Calculated properties

Calculations on ordered InAs₀.₇₅Sb₀.₂₅ (Pmm2, no. 25) with PBEsol+D3(BJ) yield a calculated electronic band gap of 0.0 eV.

Calculations on ordered InSe₀.₅S₀.₅ (Cm, no. 8) with HSE06@PBE yield a calculated electronic band gap of 1.2 eV.

Calculations on the (010) surface of AlGa3N4 (Cm) (6.4 Å film) with HSE06@PBE yield a calculated electronic band gap of 3.2 eV. In the lab, AlGa3N4 (alloy, P63mc) shows a band gap of 3.95 eV (film, 106 nm, 300 K, spectroscopic ellipsometry).

Calculations on the (010) surface of ordered W₀.₅Mo₀.₅ (Cmmm, no. 65) (4.4 Å thick film) with RPBE yield a calculated electronic band gap of 0.0 eV.